Cd₆Rh₂Pt (P3̄m1); r2SCAN (remark: doubtful); cell length c 8.684 Å; average distance from the Cd site to its first coordination shell 2.999 Å
Tl₃GaAlSb₅ (Imm2), -0.8% biaxial strain in the (010) plane; BLYP; electronic DOS in a window of about ±0.2 eV centered on the Fermi energy 0.060 states/eV per atom
TiMoGe (Pnma); PBEsol; electronic DOS in a window of about ±0.4 eV centered on the Fermi energy 0.550 states/eV per atom
Sr₃SnS (Pm3̄m); r2SCAN; volumetric mass density 3.816 g/cm^3; average nearest-neighbor distance ⟨dNN⟩ 3.057 Å; a-axis lattice constant 5.646 Å; S-site bond length averaged over the 6 nearest neighbours 2.823 Å
GaAsO4 (P21/c); r2SCAN; directionally averaged hole effective mass (harmonic mean) 1.379 m0; G_VRH 131.1 GPa; Young's modulus E in the Hill approximation 329.1 GPa; ν (Hill average) 0.255; speed of sound (longitudinal, polycrystalline) 8.112 km s⁻¹
ZrPtGa (P6̄2m); r2SCAN+rVV10; electronic DOS in a window of about ±0.2 eV centered on the Fermi energy 0.234 states/eV per atom
BaAgBi (P63/mmc), +3% biaxial strain in the (11-20) plane; r2SCAN+D3(BJ); atomic volume 34 Å3/atom [measured: unstrained BaAgBi (P63/mmc): volume 32.17 Å³/atom (293 K, diffraction)]
La₂S₂Te (I4/mmm); r2SCAN; atomic volume 31 Å3/atom